crystal  space group  system  experiment  theory  remark  result
fluorite-type Ga2Pt  -  -  volume 17.21 Å³/atom (diffraction)  r2SCAN  -  volume per atom 17 Å^3/atom
AlInN2  R-3m  -  -  LDA (VWN)  doubtful  hole effective mass (harmonic mean over directions) 0.701 m_e
VWC2  P-6m2  -  -  r2SCAN  -  volume per atom 11 Å^3/atom
Ca4SO3  Pm-3m  -  -  PBE  doubtful: it includes the strain energy of another functional's geometry  mixing enthalpy with respect to Fm-3m CaO and Fm-3m CaS 237.1 meV/atom
TiLiTe2  P-3m1  -  -  PBEsol  -  Drude ħω_p (c-axis component) 1.581 eV; orientation-averaged ρλ product 21.55 10⁻¹⁶ Ω m²; ρλ perpendicular to the c-axis 16.17 10⁻¹⁶ Ω m²; product of resistivity and electron mean free path along the c direction 64.62 10⁻¹⁶ Ω m²
AlB2-type zirconium diboride  -  -0.8% biaxial strain parallel to (11-20)  -  PBE  -  frequency of the lowest Γ-point optical mode (negative values denote imaginary frequencies) 453.1 cm^-1
potassium metal  Im-3m  -  volume 72.23 Å³/atom (78 K, diffraction)  r2SCAN  -  volume per atom 77 Å^3/atom
zinc-blende AlAs  F-43m  -1% biaxial strain in the (111) plane  -  MS2  -  hole effective mass (harmonic mean over directions) 0.291 m_e; E_strain 2.655 meV/atom; mean in-plane normal stress in the tension-positive convention -1.784 GPa
PtMo2Ti  P4_2/mmc  -  -  PBEsol  without LO-TO splitting  top zone-centre optical mode 346 cm^-1
ZnCa2As2  I4/mmm  -  -  PBEsol+D3(BJ)  -  formation energy -0.8 eV/atom
MgZnO2  R3m  +1.5% biaxial strain in the (0001) plane  -  rigid-ion Morse (force field)  -  volume per atom 12 Å^3/atom
AlGaAs2  P3m1  under uniaxial strain of +2.4% in the [0001] direction  -  PBEsol  -  E_strain 5.463 meV/atom; σ (uniaxial, tension positive) 3.174 GPa
rock-salt barium telluride  -  under uniaxial strain of -0.75% in the [001] direction  -  GW (G0W0 from PBE)  -  calculated lowest direct bandgap 2.824 eV
BeCdSSe  P3m1  -  -  MACE-MPA-0+D3(BJ) (machine-learned potential)  -  frequency of the lowest Γ-point optical mode (negative values denote imaginary frequencies) 64.96 cm^-1
cadmium metaarsenate  P-31m  ε = +2.25% along [0001], all other strain components zero  -  LDA  -  E_strain 2.998 meV/atom; σ (uniaxial, tension positive) 3.853 GPa
cadmium(II) sulfide  P6_3/mmc  -  CdS (F-43m): volume 24.81 Å³/atom (diffraction)  revPBE+D3(BJ)  -  volume per atom 20 Å^3/atom
PtCuIrRu  P4mm  -  -  PBEsol  -  N(E) within ~0.2 eV of E_F 0.699 states/eV per atom; VRH shear modulus G 148.5 GPa; polycrystalline Young's modulus (Hill) 378.5 GPa; elastic constant C11 555.6 GPa; elastic constant C12 127.3 GPa; elastic constant C13 202.1 GPa
TaC2  P6/mmm  -  -  PBEsol  -  ρλ perpendicular to the c-axis 4.428 10⁻¹⁶ Ω m²; product of resistivity and electron mean free path along the c direction 3.990 10⁻¹⁶ Ω m²
antifluorite Na2S  Fm-3m  +3% biaxial strain in the (110) plane  -  GW (G0W0 from PBE)  -  calculated lowest direct bandgap 4.002 eV
zinc-blende ZnSe  F-43m  (001) in-plane biaxial strain of +2.4%, no out-of-plane cell relaxation  unstrained ZnSe (zinc blende, F-43m): highest zone-centre phonon 205 cm⁻¹ (powder, 300 K, Raman scattering)  PET-MAD-S 1.6 (machine-learned potential)  without LO-TO splitting  top zone-centre optical mode 193 cm^-1
RhMoWTa  F-43m  -  -  PBE  -  N(E) within ~0.2 eV of E_F 1.213 states/eV per atom; average v_F 3.156 10⁵ m/s
fluorite-type purple gold  -  -0.8% biaxial strain parallel to (110)  -  PBEsol  without LO-TO splitting  top zone-centre optical mode 274 cm^-1
TiTaN2  P-6m2  -  -  PET-OMat-S (machine-learned potential)  without LO-TO splitting  top zone-centre optical mode 683 cm^-1
dicopper oxide  Pn-3m  at a pressure of 15 GPa  Cu2O (Pn-3m) at ambient pressure: band gap 2.17 eV (0 K)  WC  -  calculated band gap 0.7 eV
WVCP  R3m  -  -  PBEsol  -  orientation-averaged ρλ product 12.33 10⁻¹⁶ Ω m²; ρλ perpendicular to the c-axis 10.86 10⁻¹⁶ Ω m²; product of resistivity and electron mean free path along the c direction 16.89 10⁻¹⁶ Ω m²; Poisson's ratio (Voigt–Reuss–Hill average) 0.300; polycrystalline P-wave velocity 6.338 km/s; shear sound speed (polycrystalline) 3.387 km/s
TlYTe2  R-3m  -  -  PET-OMAD-S (machine-learned potential)  -  bulk modulus 35 GPa
barium carbonate  R3m  under uniaxial strain of +3% in the [0001] direction  -  r2SCAN  doubtful  electron band mass 0.92 m_e
MgCdS2  P3m1  -  -  PBEsol  -  VRH shear modulus G 17.20 GPa; polycrystalline Young's modulus (Hill) 47.06 GPa; elastic constant C11 84.51 GPa; elastic constant C12 51.18 GPa; elastic constant C13 43.93 GPa
aluminum antimonide  F-43m  -  electron mass 0.39 m_e (zincblende)  PBEsol  -  electron band mass 0.31 m_e
PbPd2La  P4/mmm  -  -  PBEsol  -  bulk modulus 94 GPa
hcp yttrium  -  -0.75% biaxial strain parallel to (11-20)  -  PBEsol  -  out-of-plane strain ε_⊥ for the (11-20) orientation 0.492 %
tetragonal lanthanum dicarbide  I4/mmm  under uniaxial strain of +2% in the [110] direction  -  PBEsol  -  N(E) within ~0.2 eV of E_F 0.335 states/eV per atom; average v_F 7.319 10⁵ m/s; Drude plasma energy ħω_p averaged over directions 5.732 eV; orientation-averaged ρλ product 12.37 10⁻¹⁶ Ω m²; E_strain 3.140 meV/atom; σ (uniaxial, tension positive) 2.975 GPa